First-principles data

According to GGA-PBE, zinc-blende BP in F4̄3m has a formation energy of -0.4 eV/atom. In the lab, it shows a formation enthalpy of -115 kJ/mol (give or take 0.024, from β-rhombohedral boron and white phosphorus, at 298 K, by fluorine combustion calorimetry).
At the r2SCAN+rVV10 level, monoclinic Bi₂PtO₂Br₄ in C2/m shows a formation energy of -0.9 eV/atom.
According to r²SCAN, cubic intermetallic MnBe₂ in Fd3̄m (no spin) has a formation energy of -0.1 eV/atom.
At the r2SCAN+rVV10 level, wurtzite InP shows a formation energy of -0.3 eV/atom. Experimentally, InP (F-43m) has a formation enthalpy of -22 kcal/mol, or -0.477 eV/atom.
According to r2SCAN+U, triclinic nickel rhodium fluoride NiRhF₇ in P1̄ has a formation energy of -1.8 eV/atom.
At the r²SCAN level, orthorhombic cesium hafnium fluoride CsHfF₅ in Pnma shows a formation energy of -3.8 eV/atom.
According to r2SCAN+rVV10, monoclinic thallium aluminum telluride TlAl₃Te₅ in P2₁/m has a formation energy of -0.5 eV/atom.
According to r²SCAN, monoclinic neptunium iron silicide NpFeSi₂ in P2₁/m has a formation energy of -0.5 eV/atom.
According to GGA-PBE, NaCl-type YSb has a formation energy of -1.2 eV/atom. Experiment gives it a formation enthalpy of -50 kcal/mol, or -1.08 eV/atom (NaCl type).
According to r2SCAN+rVV10, tetragonal barium gold oxide BaAu₂O₂ in I4₁/amd has a formation energy of -1.3 eV/atom.
At the r2SCAN+rVV10 level, TlBiGeS4 in P21/c shows a formation energy of -0.5 eV/atom.
At the r²SCAN level, cubic barium scandium protactinium oxide Ba₂ScPaO₆ in Fm3̄m shows a formation energy of -3.6 eV/atom.
According to r²SCAN, hexagonal neodymium ruthenium silicide NdRu₃Si₂ in P6/mmm has a formation energy of -0.7 eV/atom.
At the GGA-PBE level, orthorhombic intermetallic Ba₃Al₈ in Immm shows a formation energy of -0.2 eV/atom.
According to r2SCAN+U, monoclinic nickel oxide Ni₇O₈ in P2₁/m has a formation energy of -1.1 eV/atom.
According to r²SCAN, hexagonal titanium copper germanide Ti₆CuGe₂ in P6̄2m has a formation energy of -0.4 eV/atom.
According to r²SCAN, orthorhombic yttrium magnesium scandium selenide YMgScSe₄ in Imma has a formation energy of -1.9 eV/atom.
At the vdW-DF-cx level, rhombohedral silver ruthenium oxide AgRuO₃ in R3̄ shows a formation energy of -0.7 eV/atom.
According to r2SCAN+rVV10, PtSnI8 in C2 has a formation energy of -0.2 eV/atom.
According to r²SCAN, tetragonal CsFe(CO₃)₂ in I4̄2d has a formation energy of -1.6 eV/atom.
At the r2SCAN+U level, pyrochlore Mn₂In₂O₇ shows a formation energy of -1.9 eV/atom.
At the r²SCAN level, orthorhombic intermetallic ScRhAl in Pnma shows a formation energy of -1.0 eV/atom.
According to r²SCAN, tetragonal thorium cobalt arsenide ThCo₂As₂ in P4/nmm (no spin) has a formation energy of -0.7 eV/atom.
At the r²SCAN level, MgRuF6 in R-3 shows a formation energy of -2.7 eV/atom.
At the GGA-PBE level, CaRe2B2 in I4/mmm shows a formation energy of -0.1 eV/atom.
According to HSEsol, tetragonal cesium silver bismuth chloride Cs₂AgBiCl₆ in P4/mmm has a formation energy of -1.4 eV/atom.
At the GGA-PBE level, trigonal V₇B₆S₆ in P3̄1m shows a formation energy of -0.9 eV/atom.
According to GGA-PBE, orthorhombic intermetallic TiMnFe in Cmcm has a formation energy of -0.3 eV/atom.
At the GGA-PBE level, orthorhombic barium lanthanum copper telluride BaLaCuTe₃ in Cmcm shows a formation energy of -1.3 eV/atom.
According to GGA-PBEsol, tetragonal intermetallic AcRu₂Ga₂ in I4/mmm has a formation energy of -0.4 eV/atom.
At the r²SCAN level, monoclinic Mn₃FeAsSe₃ in Cm shows a formation energy of -0.6 eV/atom.
At the r2SCAN+rVV10 level, cubic intermetallic Li₂YbPb in Fm3̄m shows a formation energy of -0.5 eV/atom.